{"formula": "SrLa2PbO6", "sg": "R-3", "xc": "PBEsol", "V/N [Å3/atom]": 16.5}
{"formula": "Ba2V3O9", "sg": "P21, no. 4", "case": "(001) in-plane biaxial strain of +0.5%", "xc": "PBEsol", "calculated band gap [eV]": 0.00}
{"formula": "B2NP", "sg": "Pmn21, no. 31", "xc": "r2SCAN", "V/N [Å3/atom]": 8.6}
{"formula": "ordered KBeAs0.25P0.75", "sg": "Imm2, no. 44", "xc": "HSE12", "V/N [Å3/atom]": 21.2}
{"formula": "SnGeSi", "sg": "C2/m, no. 12", "xc": "HSE06", "calculated band gap [eV]": 0.50}
{"formula": "enargite Cu3AsS4", "case": "(100) in-plane biaxial strain of +1%", "xc": "rev-vdW-DF2", "D(E) averaged from about 0.4 eV below to about 0.4 eV above EF [states/eV per atom]": 0.214}
{"formula": "PdSb2", "sg": "Pnnm", "xc": "PET-MAD-S 1.6 (machine-learned potential)", "lowest q = 0 optical phonon frequency ν_opt (minus sign if imaginary) [cm⁻¹]": 65.68}
{"formula": "ordered TaTiGe0.5Si0.5", "sg": "P4mm, no. 99", "case": "using the Ta2V2GeSi cell parameters", "xc": "r²SCAN-L", "D(E) averaged from about 0.2 eV below to about 0.2 eV above EF [states/eV per atom]": 0.556}
{"formula": "Sr4Cd3AgIn4", "sg": "Pm, no. 6", "xc": "SevenNet-0 (machine-learned potential)", "K0 [GPa]": 33}
{"formula": "Hg2MgSeTe2", "sg": "Imm2, no. 44", "case": "at p = 3 GPa", "xc": "OFR2", "calculated band gap [eV]": 0.31}
{"formula": "YScAu2Ge2", "sg": "P3m1, no. 156", "case": "(0001) in-plane biaxial strain of +0.8%", "xc": "PBEsol", "total energy per atom referenced to zero strain [meV/atom]": 1.910, "average in-plane stress (tensile positive) [GPa]": 1.982}
{"formula": "hexagonal close-packed Ru", "case": "+1.5% uniaxial deformation along [0001]", "lab value": "unstrained Ru (P63/mmc): volume = 13.57 Å³/atom (diffraction)", "xc": "GFN1-xTB (tight binding)", "V/N [Å3/atom]": 14.2}